Computed values

Calculations on Ga8As7N (F-43m, No. 216) with r2SCAN+rVV10 yield a heat of formation of -0.34 eV per atom. With r2SCAN+rVV10, we obtain for ordered AlSb0.25P0.75 (Amm2, No. 38) a heat of formation of -0.54 eV per atom. With r2SCAN meta-GGA, we obtain for Y2PbO (I-42d, No. 122) a heat of formation of -1.82 eV per atom. With r2SCAN meta-GGA, we obtain for CaZrP2 (R-3m, No. 166) a heat of formation of -1.48 eV per atom. Calculations on Co7Si16Sb (Fm-3m, No. 225) with r2SCAN meta-GGA yield a heat of formation of -0.23 eV per atom. Calculations on Ba15Zr4Ti12SnO48 (R3m, No. 160) with HSE06 hybrid DFT yield a heat of formation of -3.21 eV per atom. With r2SCAN meta-GGA, we obtain for SrTi7Al24 (P4/mmm, No. 123) a heat of formation of -0.32 eV per atom. With r2SCAN+U+rVV10, we obtain for Mn2SiO4 (Pnma, No. 62) a heat of formation of -2.52 eV per atom. Experiment gives it a formation enthalpy of -413.5 kcal/mol (tephroite, 298 K). Calculations on Cs16Ag8LuSc7Br48 (Fm-3m, No. 225) with HSEsol yield a heat of formation of -1.71 eV per atom. Calculations on α-AlF3 (R-3c, No. 167) with r2SCAN meta-GGA yield a heat of formation of -3.87 eV per atom. Experimentally, AlF3 (R-3c) has a formation enthalpy of -1511 kJ/mol (298.15 K, evaluated thermochemical table). With r2SCAN meta-GGA, we obtain for Zr3SiC (Cmcm, No. 63) a heat of formation of -0.88 eV per atom. With DFT-LDA, we obtain for Hf2B3 (Cmcm, No. 63) a heat of formation of -0.96 eV per atom. With r2SCAN meta-GGA, we obtain for NbIr3 (Pm-3m, No. 221) a heat of formation of -0.68 eV per atom. Calculations on ScZr4Se8 (R-3m, No. 166) with r2SCAN meta-GGA yield a heat of formation of -1.66 eV per atom. Calculations on Ba3NF3 (P21/m) with r2SCAN meta-GGA yield a heat of formation of -2.88 eV per atom. With r2SCAN meta-GGA, we obtain for ThAs2 (Pnma, No. 62) a heat of formation of -1.22 eV per atom.